Calculated properties

- PaPu4O10 (I4/m): r2SCAN+U μ_Pa 0.06 μ_B
- Cs2CrH4F10 (P21/c, no. 14): r2SCAN+U separation of the two highest valence bands in the VBM spin channel 0.00 eV, magnitude of the VBM offset between spin channels 1.54 eV
- Ti2C (dititanium carbide) (Pnma, no. 62): DFT (r2SCAN) elastic stiffness C11 271 GPa, elastic stiffness C12 86.5 GPa, elastic stiffness C13 131 GPa, elastic stiffness C22 371 GPa, elastic stiffness C23 91.3 GPa, elastic stiffness C33 252 GPa
- Cs(NH3)OH (C2/m, no. 12): r2SCAN+rVV10 shifted to the HSE06 gap index of refraction at 589 nm approximately perpendicular to the bc-plane 1.60, refractive index at 589 nm for light polarized along b 1.61, RI at 589 nm (3° from the c axis) 1.61
- WNi4Pt (F-43m, no. 216): DFT (r2SCAN) density of states at the Fermi level with spin-orbit coupling 0.69 per eV per atom, cohesive energy per atom with spin-orbit coupling (SOC) 5.27 eV per atom
- Ni3TeO6 (nickel orthotellurate) (R-3, no. 148): r2SCAN+U largest local spin moment inside an integration sphere 1.70 μ_B [experiment: Ni3TeO6 (R3): ordered moment = 2.03 μB (for Ni, neutron powder diffraction)]
- Ba6Mg2In (Fmmm, no. 69): DFT (r2SCAN) nearest-neighbour bond length d(Ba–In) 3.65 Å, nearest-neighbour bond length d(Ba–Mg) 3.70 Å
- MgPt6Al5 (C2/m, no. 12): DFT (r2SCAN) average volume per atom 14.6 Å³ per atom